{"compound": "YCrO3", "space_group": "Pnma", "system": "+1.6% uniaxial strain along [100], other dimensions held", "method": "vdW-DF", "remark": "not the ground state", "m_h* (harmonic average over directions) [m0]": 2.551, "largest on-site spin moment [Bohr magnetons]": 2.751, "measured": "YCrO3 (Pnma): ordered moment 2.45 μB (for Cr, at 12 K, by neutron diffraction, on a powder)"}
{"compound": "YAlSi2", "space_group": "P-3m1, no. 164", "method": "OFR2", "atomic volume [Å^3/atom]": 19.4}
{"compound": "Ti4MoCo3", "space_group": "P4/mmm, no. 123", "method": "RPA@r2SCAN", "formation energy from the elements [eV atom⁻¹]": -0.24}
{"compound": "MnTiF6", "space_group": "Fm-3m, no. 225", "system": "-1% biaxial strain in the (111) plane", "method": "DFT-HSE06", "calculated bandgap [eV]": 3.55}